Simulation summary

| compound | symmetry | theory | remark | result | experiment |
|---|---|---|---|---|---|
| cristobalite-type BAsO4 | I-4 | HSE06 | - | theoretical least direct gap 7.30 eV | - |
| monoclinic BaMg3SiN4 | Cm | r2SCANh | - | theoretical least direct gap 3.15 eV; density 4.17 g/cm³ | BaMg3SiN4 (P-1): band gap 4.0 eV (approximate) |
| tetragonal CuBe2GaS4 | I-42m | r²SCAN | - | theoretical least direct gap 2.79 eV | - |
| monoclinic ordered Cs1.5Na0.5S | P2_1/m | HSE06 | - | theoretical least direct gap 3.57 eV | - |
| orthorhombic Zn2AlO2N | Cmc2_1 | HSE06 | - | theoretical least direct gap 3.31 eV | - |
| chalcopyrite AgAlS2 | I-42d | HSE06 | - | theoretical least direct gap 3.19 eV; theoretical band gap with spin-orbit coupling 3.18 eV | band gap 3.13 eV (single crystal, room-temperature gap), band gap 3.13 eV (chalcopyrite) |
| rhombohedral CsSn2(AsO4)3 | R-3c | HSE06 | - | theoretical least direct gap 4.23 eV; density 4.68 g/cm³; energy above competing phases -11 meV/atom | - |
| hexagonal Mg2ZnBN3 | P6_3/mmc | HSE06 | - | theoretical least direct gap 2.09 eV; density 3.26 g/cm³; energy above competing phases 36 meV/atom | - |
| orthorhombic Ba2CdS3 | Pnma | HSE06 | - | theoretical least direct gap 3.17 eV; theoretical band gap with spin-orbit coupling 3.14 eV | - |
| B4 MgSe | - | HSE06 | - | theoretical least direct gap 3.60 eV; theoretical band gap with spin-orbit coupling 3.49 eV; density 3.25 g/cm³; energy above competing phases -698 meV/atom | MgSe (cubic): density 4.2 g/cm³; MgSe (zinc blende, F-43m): band gap 4.05 eV (300 K); MgSe (zincblende, F-43m): band gap 4.0 eV |
| monoclinic Ag2CdSnTe3S | Cm | HSE06 | - | theoretical least direct gap 0.66 eV; theoretical band gap with spin-orbit coupling 0.54 eV | - |
| AgInS2 | Pna21 | HSE06 | - | theoretical least direct gap 1.66 eV; theoretical band gap with spin-orbit coupling 1.65 eV; density 4.79 g/cm³; energy above competing phases -63 meV/atom | band gap 1.98 eV (300 K, polarized electroreflectance); AgInS2 (chalcopyrite, I-42d): density 5 g/cm³ (X-ray) |
| zircon-type TbCrO4 | - | r2SCAN+U | 4f levels left out | theoretical least direct gap 0.61 eV; theoretical band gap with spin-orbit coupling 0.38 eV | - |
| ZnGa2GeN4 | I-42m | r2SCAN+rVV10 | - | theoretical least direct gap 2.10 eV | ZnGa2GeN4 (alloy, P63mc): band gap 3.02 eV |
| SiS2 | P21/c | HSE06 | - | theoretical least direct gap 4.29 eV | - |
| monoclinic Rb3AlO3 | C2/m | HSE06 | - | theoretical least direct gap 4.29 eV | - |
| Cu2ZnGeSe2S2 | Pmn21 | r²SCAN | - | theoretical least direct gap 0.60 eV | Cu2ZnGeSe2S2 (alloy, I-4): band gap 1.69 eV (film, external quantum efficiency edge) |
| tetragonal Ag2HgO2 | P4_32_12 | r²SCAN | - | theoretical least direct gap 0.69 eV | - |
| orthorhombic BiScSe | Pnma | HSE06 | - | theoretical least direct gap 0.27 eV | - |
| GaTaBr8 | Cmcm | HSE06 | - | theoretical least direct gap 3.09 eV | - |
| rhombohedral ordered SrSe0.5S0.5 | R-3m | HSE06 | - | theoretical least direct gap 3.73 eV; theoretical band gap with spin-orbit coupling 3.05 eV | - |
| ErGaO3 | P63cm | r2SCANh | 4f levels left out | theoretical least direct gap 4.61 eV; theoretical band gap with spin-orbit coupling 4.57 eV | - |
| PbPdF4 | I4/mcm | HSE06 | - | theoretical least direct gap 3.34 eV | - |
| tetragonal Al2GeTe | I-42d | HSEsol | - | theoretical least direct gap 1.53 eV; theoretical band gap with spin-orbit coupling 1.37 eV; density 4.02 g/cm³; energy above competing phases 0 meV/atom | - |
| rhombohedral BiSb | R3m | HSE06 | - | theoretical least direct gap 0.46 eV | - |
| GeSb2Te4 | R3m | HSE06+D3 | - | theoretical least direct gap 0.22 eV; density 6.62 g/cm³; energy above competing phases 9 meV/atom | GeSb2Te4 (stable, layered, R-3m): density 6.467 g/cm³ (calculated from lattice parameters) |
| trigonal Rb3TlBe2F8 | P-3m1 | r2SCAN0 | - | theoretical least direct gap 7.23 eV; density 4.23 g/cm³; energy above competing phases 45 meV/atom | - |
| antifluorite Rb2O | - | HSE06 | - | theoretical least direct gap 3.37 eV | - |
| GaMoO3 | C2/c | r2SCAN+U | - | theoretical least direct gap 2.34 eV | - |
| rhombohedral Bi2SnTe4 | R-3m | HSE06 | - | theoretical least direct gap 0.85 eV | - |
| trigonal PbAs2O6 | P-31m | HSE06 | - | theoretical least direct gap 4.24 eV | - |
| ilmenite-type NaBiO3 | - | r2SCANh | - | theoretical least direct gap 2.69 eV; density 6.57 g/cm³; energy above competing phases -12 meV/atom | density 6.5 g/cm³ (given as relative density) |